Computed values

formula  space group  system  experiment  functional  remark  result
trigonal Ag3In  P-3m1, #164  +2.4% biaxial (0001) strain at constant perpendicular cell length  -  DFT-PBEsol  doubtful  average Fermi velocity 11.31 10⁵ m/s
trigonal SiGe  P-3m1, #164  +2.4% biaxial (11-20) strain at constant perpendicular cell length  -  Tersoff (force field)  -  lowest ω_opt(Γ) (< 0 if imaginary) 142.4 cm^-1
rhombohedral BiNiO3  R3c, #161  +3% biaxial strain parallel to (11-20)  -  DFT-PBE  -  net spin moment 0.17 μ_B/atom
Zn4S3Se  P3m1  at 4.5 GPa  -  CHGNet 0.3.0 (machine-learned potential)  -  cell volume per atom 19.9 Å³ per atom
rhombohedral K2LiLuCl6  R-3m, #166  -  -  WC  -  formation enthalpy -2.20 eV per atom
monoclinic ZrSiO4  P2_1/c, #14  -  ZrSiO4 (I41/amd): volume 10.90 Å³/atom (diffraction)  rigid-ion Morse (force field)  -  cell volume per atom 10.5 Å³ per atom
rutile RuO2  -  -  -  DFT (LDA)  -  N(EF) 0.572 states/eV per atom
RhO2  -  isolated sheet, in the PtO2 lattice  -  DFT-PBEsol  -  nearest-neighbor distance averaged over all atoms 2.004 Å; out-of-plane distance between the outermost atoms 1.768 Å; average distance from the Rh site to its 6 nearest neighbors 2.004 Å
Pd3PtSe4S4  P-1  +3% biaxial strain in the (001) plane  -  DFT-PBEsol  -  cell volume per atom 19.6 Å³ per atom
Cu2ZnSnSe4  I-42m  -2.4% biaxial strain in the (110) plane  unstrained Cu2ZnSnSe4 (I-42m): volume 22.93 Å³/atom (diffraction)  DFT-PBEsol  -  cell volume per atom 22.1 Å³ per atom
orthorhombic CrW2NbC4  Pmm2, #25  -  -  DFT-PBE  -  formation enthalpy -0.11 eV per atom
cubic K3SbCl6  Fm-3m, #225  -  -  DFT-r2SCAN  -  effective mass of electrons 0.69 m0
tetragonal CsKAgInCl6  P4_2/mmc, #131  -  -  DFT-PBE  -  theoretical min. direct gap 0.846 eV
Ge2SnSiN4  I-4  -  -  DFT-PBEsol  -  formation enthalpy 0.15 eV per atom
monoclinic In3Pb2  C2/m, #12  -  -  MACE-MPA-0 (machine-learned potential)  doubtful; without LO-TO splitting  highest phonon wavenumber at q = 0 (without LO–TO splitting) 82 cm^-1
cubic K2SiF6  Fm-3m  +0.8% uniaxial strain along [001]  unstrained K2SiF6 (cubic, Fm-3m): highest zone-centre phonon 722 cm⁻¹ (powder, infrared and INS)  DFT-PBE  without LO-TO splitting  highest phonon wavenumber at q = 0 (without LO–TO splitting) 698 cm^-1
NiOCl  -  sheet, on the lattice of CrOCl  -  DFT-PBE  -  electron work function 6.00 eV
VW2MoS8  P-6m2  on the lattice of NbW2MoS8  -  rVV10  -  net spin moment 0.07 μ_B/atom
orthorhombic Si7C  Amm2, #38  -1.2% biaxial strain parallel to (001)  -  DFT-PBEsol  -  density of electronic states g(E) within roughly 0.2 eV on either side of the Fermi level 0.084 states/eV per atom
Ga5Al2NAs6  Cm  -  -  DFT-PBE  -  theoretical bandgap 0.00 eV
orthorhombic TaNbAsP  Imm2, #44  -1% biaxial strain parallel to (001)  -  DFT-PBE  -  d_max from As to its first coordination shell 2.624 Å; lattice strain Δd/d0 of the (001) planes 0.994 %
rhombohedral NbMoCo10  R-3, #148  -  -  DFT-PBEsol  doubtful  density of electronic states g(E) within roughly 0.4 eV on either side of the Fermi level 1.191 states/eV per atom
hexagonal BN  -  +1.5% biaxial strain parallel to (0001)  unstrained BN (P63/mmc): volume 9.04 Å³/atom (diffraction)  GFN1-xTB (tight binding)  -  cell volume per atom 9.4 Å³ per atom
HfZrO4  Pc  +0.8% biaxial strain in the (001) plane  -  SCAN  -  mh* (harmonic average over directions) 1.739 m0